DFT results

According to r2SCAN, tetragonal Fe-Co-Cu compound Fe2CoCu (No. 139) has a cell volume per atom of 11.5 Å³/atom.
At the r2SCAN+rVV10 level, triclinic BiAs2S4 (No. 1) shows a cell volume per atom of 24.6 Å³/atom.
According to r2SCAN, SrBiO3 (R3) has a cell volume per atom of 16.4 Å³/atom. In the lab, SrBiO3 (P21/c) shows a volume of 15.38 Å³/atom (diffraction).
At the HSEsol level, orthorhombic Rb2AgTaS4 (rubidium silver tantalum sulfide) (No. 70) shows a cell volume per atom of 29.3 Å³/atom. As measured, it has a volume of 29.64 Å³/atom (diffraction).
According to r2SCAN, orthorhombic Cu3TaSe2S2 (No. 35) has a cell volume per atom of 21.7 Å³/atom.
According to r2SCAN+U+rVV10, trigonal BaCoO2 (barium cobalt oxide) (No. 152) has a cell volume per atom of 16.6 Å³/atom. Measurements on BaCoO2 (P3121) find a volume of 16.62 Å³/atom (diffraction).
According to HSE06, tetragonal ordered AgIn0.5Ga0.5Te2 (No. 82) has a cell volume per atom of 32.5 Å³/atom.
According to r2SCAN, LaHo2S4 (Cmcm) has a cell volume per atom of 23.7 Å³/atom.
At the HSE06 level, orthorhombic Lu2UO6 (lutetium uranium oxide) (No. 71) shows a cell volume per atom of 12.0 Å³/atom.
At the r2SCAN+rVV10 level, rhombohedral PbSb2Te4 (No. 166) shows a cell volume per atom of 33.2 Å³/atom.
At the r2SCAN level, ZrTe2O8 (C2/c) shows a cell volume per atom of 12.5 Å³/atom.
At the r2SCAN+rVV10 level, tetragonal AgCuHgGeTe4 (No. 82) shows a cell volume per atom of 29.8 Å³/atom.
According to r2SCAN, orthorhombic Zr3PbN (zirconium lead nitride) (No. 63) has a cell volume per atom of 18.9 Å³/atom.
At the r2SCAN+rVV10 level, Ag2HgSnTe4 (I-42m) shows a cell volume per atom of 33.4 Å³/atom.
According to HSE06, orthorhombic SrLaAlO4 (strontium lanthanum aluminum oxide) (No. 19) has a cell volume per atom of 14.3 Å³/atom.
At the r2SCAN level, hexagonal Y2Co2I (yttrium cobalt iodide) (No. 194) shows a cell volume per atom of 23.5 Å³/atom.